Calculated properties

β-SrGeP2O8, [010] axis strained uniaxially by +0.5% by MACE-MPA-0+D3(BJ) (machine-learned potential) -> volume 12.4 Å³ per atom; vs observed: unstrained SrGeP2O8 (C2/c): volume 12.17 Å³/atom (293 K, diffraction)
TiIr (Cmmm), +1.5% biaxial strain in the (001) plane by MACE-MPA-0 (machine-learned potential) -> volume 15.2 Å³ per atom; vs observed: unstrained TiIr (P4/mmm): volume 14.74 Å³/atom (diffraction)